Calculated properties

Experiment gives unstrained AgZn (Pm-3m) a volume of 15.72 Å³/atom (diffraction).
Task: estimate the r2SCAN meta-GGA result for β′-AgZn (space group Pm-3m, no. 221) (ε_biax = +1% in the (001) plane).
Answer: volume 15.6 Å³/atom

Measurements on In0.5Ga0.5N (alloy, wurtzite, P63mc) find a band gap of 1.75 eV (film, 295 K, optical absorption).
Task: estimate the r2SCAN0 result for InGaN2 (space group Cm, no. 8).
Answer: calculated smallest direct gap 2.483 eV

Experimentally, SiO2 (P42/mnm) has a shear modulus of 220 GPa (stishovite (rutile structure), 298 K, isotropic average), a Young's modulus of 531 GPa (ultrasonic sound velocities), a C11 of 453 GPa (stishovite (rutile structure), 298 K), a C12 of 211 GPa (stishovite (rutile structure), 298 K) and a C13 of 203 GPa (stishovite (rutile structure), 298 K).
Q: What does DFT-LDA give for stishovite (SiO2)?
A: The shear modulus (Hill average) is 219.9 GPa, the Young's modulus (Hill average) is 534.5 GPa, the elastic constant C11 is 450.8 GPa, the elastic constant C12 is 225.9 GPa and the elastic constant C13 is 192.4 GPa.

Q: What does PBE+D3(BJ) give for AsScSeTe2 (space group R3m, no. 160)?
A: The lowest optical phonon at the zone centre (negative if imaginary) is 49.63 cm⁻¹.

Task: estimate the r2SCAN+rVV10 result for a nanosheet of MoSSe (remark: doubtful).
Answer: electron affinity 4.40 eV

Task: estimate the revPBE result for PdPt2Te3 (space group Cmc21, no. 36) (ε_biax = +2% in the (001) plane).
Answer: density of states within about 0.4 eV of the Fermi level 0.581 states/eV per atom

When Ba (Im-3m) is measured, the band gap is 0 eV (a metal, no gap).
Task: estimate the DFT (PBE) result for Ba-I.
Answer: calculated band gap 0.00 eV

Task: estimate the PET-OMAD-S (machine-learned potential) result for Ga2NP (space group P3m1, no. 156).
Answer: elastic constant C44 47.72 GPa